Simulation summary

α-AgGaO2 (space group R-3m) was studied in HSE06, where its calculated widest gap in the density of states around EF equals 2.035 eV and its calculated electronic gap between occupied and empty levels equals 2.035 eV. In the lab, it shows a band gap of 2.5 eV (3-layer polytype, powder, diffuse reflectance).
Na substituting for K in KTaO3 (space group Pm-3m) (1 in 8) was studied in DD-r2SCANH, where its calculated widest gap in the density of states around EF equals 4.212 eV and its calculated electronic gap between occupied and empty levels equals 4.212 eV. In experiments on KTaO3 (Pm-3m), the band gap is 3.6 eV (n-type).
Vac_Po^{×} in NaLiPo (space group P4/nmm) (24-site supercell) was studied in HSE06, where its calculated widest gap in the density of states around EF equals 0.554 eV and its calculated electronic gap between occupied and empty levels equals 0.471 eV.
Within HSE06, GaAl6As6Sb (space group R3m) is found to have a calculated widest gap in the density of states around EF of 1.005 eV and a calculated electronic gap between occupied and empty levels of 1.005 eV.
Within r2SCAN, ZnMoO4 (space group P2_1/c) is found to have a calculated widest gap in the density of states around EF of 4.620 eV and a calculated electronic gap between occupied and empty levels of 4.620 eV. Experimentally, ZnMoO4 (wolframite, P2/c) has a band gap of 3.22 eV.
cubic antiperovskite Ca3GeO (space group Pm-3m) was studied in HISS, where its calculated widest gap in the density of states around EF equals 0.747 eV and its calculated electronic gap between occupied and empty levels equals 0.747 eV. Experimentally, Ca3GeO (Imma) has an optical gap of 0.8 eV (from a Tauc plot for a direct gap, at room temperature, by diffuse reflectance, on a pressed powder).
P_B in CuBC4N4 (space group P-43m) (1/4 substitution) was studied in HSE06, where its calculated widest gap in the density of states around EF equals 4.103 eV and its calculated electronic gap between occupied and empty levels equals 4.103 eV.
Within r2SCAN, Zr substituting for Ga (4-fold site) in β-Ga2O3 (space group C2/m) (1 in 12) is found to have a calculated widest gap in the density of states around EF of 2.917 eV and a calculated electronic gap between occupied and empty levels of 0.000 eV. In experiments on undoped Ga2O3 (β, C2/m), the band gap is 4.6 eV.
Bi_Te in SrTeO3 (space group P2_1/c) (1/8 substitution) was studied in DD-r2SCANH, where its calculated widest gap in the density of states around EF equals 3.253 eV, its calculated electronic gap between occupied and empty levels equals 3.007 eV, its total spin moment ms of the cell equals 1 μ_B and its maximum local spin moment equals 0.294 μ_B.
LaBiAl2O6 (space group Imm2) was studied in BEEF-vdW, where its calculated widest gap in the density of states around EF equals 3.026 eV and its calculated electronic gap between occupied and empty levels equals 3.026 eV.
Within HSE06, S_Cl (site 2 of 4) in AgCl (space group R3m) (1/16 substitution) is found to have a calculated widest gap in the density of states around EF of 1.818 eV, a calculated electronic gap between occupied and empty levels of 0.000 eV and a maximum local spin moment of 0.304 μ_B. In experiments on undoped AgCl (Fm-3m), the band gap is 3.2 eV (indirect).
Within M08-SO, Nb_Zn in wurtzite ZnTe (1/18 substitution) (remark: doubtful) is found to have a calculated widest gap in the density of states around EF of 2.724 eV and a calculated electronic gap between occupied and empty levels of 2.724 eV. As measured, ZnTe (P63mc) has a band gap of 2.3 eV (nanostructure, micro-photoluminescence of single nanowires at room temperature).